{"compound": "CCl2La2", "space_group": "P-3m1", "method": "LDA+U", "remark": "without LO-TO splitting", "maximum zone-center phonon frequency (no LO-TO splitting) [cm⁻¹]": 441}
{"compound": "Ti2CoSi2", "space_group": "P4/mbm", "method": "HSE06", "remark": "without LO-TO splitting", "maximum zone-center phonon frequency (no LO-TO splitting) [cm⁻¹]": 495}
{"compound": "AlInPt6", "space_group": "P4/mmm", "method": "PBEsol", "remark": "without LO-TO splitting", "maximum zone-center phonon frequency (no LO-TO splitting) [cm⁻¹]": 252}
{"compound": "CoPd3Ti8", "space_group": "P4/mmm", "method": "MACE-MPA-0 (machine-learned potential)", "remark": "without LO-TO splitting", "maximum zone-center phonon frequency (no LO-TO splitting) [cm⁻¹]": 321}
{"compound": "Ti6CuTe2", "space_group": "P-62m", "method": "PET-MAD-S 1.6 (machine-learned potential)", "remark": "without LO-TO splitting", "maximum zone-center phonon frequency (no LO-TO splitting) [cm⁻¹]": 298}
{"compound": "Cl6KYZn", "space_group": "P312", "method": "PET-OMat-S (machine-learned potential)", "remark": "without LO-TO splitting", "maximum zone-center phonon frequency (no LO-TO splitting) [cm⁻¹]": 258}
{"compound": "RuPd4IrSi3", "space_group": "Amm2", "method": "MACE-MPA-0 (machine-learned potential)", "remark": "without LO-TO splitting", "maximum zone-center phonon frequency (no LO-TO splitting) [cm⁻¹]": 376}
{"compound": "H2KO3PSe", "space_group": "Cm", "method": "MACE-MPA-0 (machine-learned potential)", "remark": "without LO-TO splitting", "maximum zone-center phonon frequency (no LO-TO splitting) [cm⁻¹]": 2729}
{"compound": "Hg7Se6Te", "space_group": "R3m", "method": "Stillinger-Weber (force field)", "remark": "without LO-TO splitting", "maximum zone-center phonon frequency (no LO-TO splitting) [cm⁻¹]": 214}
{"compound": "CO2", "space_group": "R-3c", "system": "at 4 GPa", "method": "BLYP+D3", "remark": "without LO-TO splitting", "maximum zone-center phonon frequency (no LO-TO splitting) [cm⁻¹]": 2322, "experimental value": "CO2 (alpha-CO2 (cubic), Pa-3): highest zone-centre phonon 2344 cm⁻¹ (film, 65 K, infrared transmission spectroscopy)"}
{"compound": "Ni5Au2Sn", "space_group": "I4/mmm", "method": "SevenNet-0 (machine-learned potential)", "remark": "without LO-TO splitting", "maximum zone-center phonon frequency (no LO-TO splitting) [cm⁻¹]": 225}
{"compound": "Be4P3Rb", "space_group": "R-3m", "method": "MACE-MPA-0 (machine-learned potential)", "remark": "without LO-TO splitting", "maximum zone-center phonon frequency (no LO-TO splitting) [cm⁻¹]": 629}
{"compound": "Rh3Ru5", "space_group": "Im-3m", "method": "PET-OMat-S (machine-learned potential)", "remark": "without LO-TO splitting", "maximum zone-center phonon frequency (no LO-TO splitting) [cm⁻¹]": 215}
{"compound": "Hg4AgAl3", "space_group": "P4/mmm", "method": "HSE06", "remark": "without LO-TO splitting", "maximum zone-center phonon frequency (no LO-TO splitting) [cm⁻¹]": 182}
{"compound": "Au2CdSe4Si", "space_group": "I-42m", "method": "SevenNet-0 (machine-learned potential)", "remark": "without LO-TO splitting", "maximum zone-center phonon frequency (no LO-TO splitting) [cm⁻¹]": 360}
{"compound": "STe3Zn4", "space_group": "P3m1", "method": "GAM", "remark": "without LO-TO splitting", "maximum zone-center phonon frequency (no LO-TO splitting) [cm⁻¹]": 273}
{"compound": "As2Bi2Hf3Zr", "space_group": "P3m1", "method": "PBEsol", "remark": "without LO-TO splitting", "maximum zone-center phonon frequency (no LO-TO splitting) [cm⁻¹]": 261}
{"compound": "Hg2Pb4SeTe5", "space_group": "P3m1", "method": "PET-OMAD-S+D3(BJ) (machine-learned potential)", "remark": "without LO-TO splitting", "maximum zone-center phonon frequency (no LO-TO splitting) [cm⁻¹]": 146}
{"compound": "MoNb3Ru2", "space_group": "P4/mmm", "method": "PBEsol", "remark": "without LO-TO splitting", "maximum zone-center phonon frequency (no LO-TO splitting) [cm⁻¹]": 249}
{"compound": "La6Co2Pt", "space_group": "P-31m", "method": "SevenNet-0 (machine-learned potential)", "remark": "doubtful: it relaxed to a cell whose proportions differ from the given one's by over 8%; without LO-TO splitting", "maximum zone-center phonon frequency (no LO-TO splitting) [cm⁻¹]": 119}
{"compound": "Ge6STe5", "space_group": "C2/m", "method": "MACE-MPA-0 (machine-learned potential)", "remark": "without LO-TO splitting", "maximum zone-center phonon frequency (no LO-TO splitting) [cm⁻¹]": 186}
{"compound": "AlAs2In2N", "space_group": "Imm2", "method": "PET-OMat-S (machine-learned potential)", "remark": "without LO-TO splitting", "maximum zone-center phonon frequency (no LO-TO splitting) [cm⁻¹]": 408}
{"compound": "Br6Cs2Ta", "space_group": "Fm-3m", "method": "WC", "remark": "without LO-TO splitting", "maximum zone-center phonon frequency (no LO-TO splitting) [cm⁻¹]": 210}
{"compound": "CaSe4Sr3", "space_group": "Pm-3m", "system": "+3.38% [110]/[001] shear strain", "method": "PBEsol", "remark": "without LO-TO splitting", "maximum zone-center phonon frequency (no LO-TO splitting) [cm⁻¹]": 162}